crystal & space group & method & theoretical band gap [eV] & measured \\
\hline
tetragonal CrFeLaMnN$_4$ & I$\bar{4}$ & DFT (r2SCAN) & 0.0 & - \\
Y2Fe2O5F2 & I41/amd & DFT (r2SCAN) & 0.4 & - \\
orthorhombic InSc$_3$Se$_6$ & Fdd2 & r2SCAN+rVV10 & 1.1 & - \\
triclinic O$_4$SSr$_2$W & P$\bar{1}$ & DFT (r2SCAN) & 2.3 & - \\
NiSi2S5 & C2/m & r2SCAN+rVV10 & 1.0 & - \\
orthorhombic Cd$_5$Hg$_3$Pd$_5$S$_3$ & Pmmm & hybrid DFT (HSE06) & 0.0 & - \\
rhombohedral Ba$_2$Fe$_3$O$_7$ & R3m & hybrid DFT (HSE06) & 4.3 & - \\
Mg7MnV6O14 & R-3 & r2SCAN+U & 2.3 & - \\
triclinic CoO$_6$SbY & P$\bar{1}$ & r2SCAN+U+rVV10 & 2.0 & - \\
orthorhombic CaMnO$_3$ & - & hybrid DFT (HSE06) & 2.6 & band gap 1.55 eV (onset of optical conductivity) \\
cubic CaSn$_3$ & Pm$\bar{3}$m & DFT (r2SCAN) & 0.0 & - \\
cubic Al$_7$LiMgP$_8$ & F$\bar{4}$3m & r2SCANh & 2.4 & - \\
tetragonal As$_2$Zn$_3$ & P4$_2$/nmc & r2SCAN+rVV10 & 0.5 & As2Zn3 (α): band gap 0.93 eV (298 K) \\
VNi3P3 & Cm & r2SCAN+rVV10 & 0.0 & - \\
cubic Ca$_3$Ir$_2$Mg$_2$O$_{12}$Sr & Pn$\bar{3}$ & hybrid DFT (HSE06) & 1.5 & - \\
rhombohedral B$_6$C$_2$F$_{12}$ & R$\bar{3}$ & GW (G₀W₀@r2SCAN) & 11.1 & - \\